Simulation summary

RbZn4As3 (#123), biaxial ε∥ = -1.5%, (001) plane / DFT-PBE / cell length a 4.153 Å / lattice constant c 10.62 Å / density ρ 5.186 g/cm³ / mean nearest-neighbour (NN) spacing 2.677 Å / distance from zinc to the closest atom in its first coordination shell 2.511 Å / longest Zn–X distance (X = first-shell neighbor) 2.666 Å [experiment: unstrained RbZn4As3 (P4/mmm): a = 4.171, c = 10.355 Å (200 K, diffraction)]
TaW5N6 (#6), biaxial ε∥ = -0.8%, (001) plane / DFT (r2SCAN) / cell length a 5.723 Å / unit-cell parameter b 2.848 Å / lattice constant c 7.678 Å / density ρ 15.97 g/cm³ / mean nearest-neighbour (NN) spacing 2.176 Å / distance from tungsten to the closest atom in its first coordination shell 2.155 Å
ordered Hg0.5Zn0.5S (#156), uniaxial strain ∥ [11-20]: +1% / DFT-PBE / cell length a 4.020 Å / lattice constant c 20.04 Å / density ρ 5.821 g/cm³ / mean nearest-neighbour (NN) spacing 2.444 Å / distance from sulfur to the closest atom in its first coordination shell 2.350 Å / longest S–X distance (X = first-shell neighbor) 2.566 Å
ordered Mg0.25Zn0.75O (#25), biaxial ε∥ = -1%, (001) plane / DFT-PBEsol / cell length a 3.203 Å / unit-cell parameter b 6.387 Å / lattice constant c 4.609 Å / density ρ 5.009 g/cm³ / mean nearest-neighbour (NN) spacing 1.967 Å / distance from oxygen to the closest atom in its first coordination shell 1.957 Å
MnVO4 (#65), biaxial ε∥ = +2%, (001) plane / DFT-PBE / cell length a 6.481 Å / unit-cell parameter b 6.565 Å / lattice constant c 2.825 Å / density ρ 4.694 g/cm³ / mean nearest-neighbour (NN) spacing 1.908 Å / distance from vanadium to the closest atom in its first coordination shell 1.908 Å
PbSnSSe (#6), biaxial ε∥ = -1%, (001) plane / rev-vdW-DF2 / cell length a 4.336 Å / unit-cell parameter b 4.151 Å / lattice constant c 11.77 Å / density ρ 6.849 g/cm³ / mean nearest-neighbour (NN) spacing 2.735 Å / distance from lead to the closest atom in its first coordination shell 2.818 Å
Na2TaNbO6 (R3), -0.75% biaxial strain in the (0001) plane / DFT-PBE / cell length a 5.342 Å / lattice constant c 15.98 Å / density ρ 5.243 g/cm³ / mean nearest-neighbour (NN) spacing 2.004 Å / distance from sodium to the closest atom in its first coordination shell 2.369 Å / longest Na–X distance (X = first-shell neighbor) 2.517 Å
gamma-P3N5 / DFT (LDA) / cell length a 2.610 Å / unit-cell parameter b 12.80 Å / lattice constant c 4.357 Å / density ρ 3.717 g/cm³ / mean nearest-neighbour (NN) spacing 1.659 Å [experiment: a = 2.617 Å (powder, synchrotron XRD, on the paper's own axes), density 3.65 g/cm³ (γ)]
ordered TiTe1.5S0.5, 2D sheet / DFT-PBEsol / cell length a 3.403 Å / unit-cell parameter b 6.272 Å / mean nearest-neighbour (NN) spacing 2.573 Å / separation of the outermost nuclei along the surface normal 3.800 Å / distance from sulfur to the closest atom in its first coordination shell 2.372 Å / longest S–X distance (X = first-shell neighbor) 2.382 Å
In2ScGaO6 (#146), uniaxial strain ∥ [11-20]: -2.4% / DFT-PBE / cell length a 5.402 Å / lattice constant c 14.47 Å / density ρ 6.106 g/cm³ / mean nearest-neighbour (NN) spacing 2.036 Å / distance from gallium to the closest atom in its first coordination shell 1.959 Å / longest Ga–X distance (X = first-shell neighbor) 2.156 Å
BaMnSb2 (I4/mmm), at 3 GPa / DFT-PBEsol / cell length a 4.308 Å / lattice constant c 23.40 Å / density ρ 6.666 g/cm³ / mean nearest-neighbour (NN) spacing 2.949 Å / distance from antimony to the closest atom in its first coordination shell 2.655 Å / longest Sb–X distance (X = first-shell neighbor) 3.046 Å [experiment: BaMnSb2 (D023, I4/mmm) at ambient pressure: a = 4.53, c = 24.34 Å]
tetragonal zircon BiVO4 / DFT-PBEsol / cell length a 7.303 Å / lattice constant c 6.412 Å / density ρ 6.290 g/cm³ / mean nearest-neighbour (NN) spacing 1.828 Å / distance from oxygen to the closest atom in its first coordination shell 1.717 Å / longest O–X distance (X = first-shell neighbor) 1.717 Å [experiment: a = 7.303, c = 6.458 Å (dreyerite, zircon type), density 6.25 g/cm³ (dreyerite, X-ray)]
NdCrS3 (#62) / DFT-PBE / cell length a 7.669 Å / unit-cell parameter b 3.770 Å / lattice constant c 13.17 Å [experiment: a = 7.69, b = 3.77, c = 13.06 Å (on the paper's own axes)]
Ti2CO2 (I-4m2) / DFT-PBEsol / cell length a 3.263 Å / lattice constant c 11.85 Å / density ρ 3.679 g/cm³ / mean nearest-neighbour (NN) spacing 1.873 Å / distance from carbon to the closest atom in its first coordination shell 2.034 Å / longest C–X distance (X = first-shell neighbor) 2.034 Å
cotunnite (PbCl2) (#62) / DFT-PBEsol / cell length a 7.546 Å / unit-cell parameter b 4.486 Å / lattice constant c 9.075 Å / density ρ 6.013 g/cm³ / mean nearest-neighbour (NN) spacing 2.848 Å / distance from chlorine to the closest atom in its first coordination shell 2.830 Å [experiment: a = 7.608, b = 4.525, c = 9.03 Å (on the paper's own axes), density 5.85 g/cm³ (293 K)]
Mg5ZnO6 (#12), uniaxial strain ∥ [100]: -3.6% / DFT-PBEsol / cell length a 12.53 Å / unit-cell parameter b 3.018 Å / lattice constant c 6.017 Å / density ρ 4.234 g/cm³ / mean nearest-neighbour (NN) spacing 2.034 Å / distance from zinc to the closest atom in its first coordination shell 2.051 Å
Au3In2Ag (#12) / DFT (r2SCAN) (remark: doubtful: two programs disagree under PBEsol) / cell length a 9.528 Å / unit-cell parameter b 5.221 Å / lattice constant c 5.677 Å / mean nearest-neighbour (NN) spacing 2.780 Å / distance from gold to the closest atom in its first coordination shell 2.757 Å / longest Au–X distance (X = first-shell neighbor) 3.477 Å
Pb2BiTaO6 (#38) / DFT (r2SCAN) / cell length a 8.053 Å / unit-cell parameter b 6.396 Å / lattice constant c 6.548 Å / density ρ 8.866 g/cm³ / mean nearest-neighbour (NN) spacing 2.067 Å
GeSi5 (#119) / DFT-PBEsol / cell length a 3.876 Å / lattice constant c 16.42 Å / density ρ 2.869 g/cm³ / mean nearest-neighbour (NN) spacing 2.365 Å / distance from germanium to the closest atom in its first coordination shell 2.395 Å / longest Ge–X distance (X = first-shell neighbor) 2.395 Å
ordered Si2.5Ge0.5N4 (#9), biaxial ε∥ = -1%, (001) plane / DFT (r2SCAN) / cell length a 7.727 Å / unit-cell parameter b 13.43 Å / lattice constant c 5.707 Å / density ρ 3.647 g/cm³ / mean nearest-neighbour (NN) spacing 1.727 Å / distance from nitrogen to the closest atom in its first coordination shell 1.711 Å
BaCu2Se2 (#139) / DFT-PBE / cell length a 4.072 Å / lattice constant c 13.20 Å / density ρ 6.411 g/cm³ / mean nearest-neighbour (NN) spacing 2.701 Å [experiment: a = 4.04 Å]
NaBiS2 (R-3m), +2.25% biaxial strain in the (0001) plane / DFT-PBEsol / cell length a 4.103 Å / lattice constant c 19.76 Å / density ρ 5.121 g/cm³ / mean nearest-neighbour (NN) spacing 2.862 Å / distance from sodium to the closest atom in its first coordination shell 2.932 Å / longest Na–X distance (X = first-shell neighbor) 2.932 Å
ordered Ge0.5Sn2.5N4 (#6), biaxial ε∥ = +2%, (001) plane / DFT-PBE / cell length a 8.875 Å / unit-cell parameter b 3.477 Å / lattice constant c 8.744 Å / density ρ 5.563 g/cm³ / mean nearest-neighbour (NN) spacing 2.006 Å / distance from germanium to the closest atom in its first coordination shell 1.859 Å
MgZn5O6 (#146), biaxial ε∥ = -1%, (0001) plane / DFT-PBEsol / cell length a 5.560 Å / lattice constant c 15.79 Å / density ρ 5.272 g/cm³ / mean nearest-neighbour (NN) spacing 1.964 Å / distance from oxygen to the closest atom in its first coordination shell 1.958 Å / longest O–X distance (X = first-shell neighbor) 1.983 Å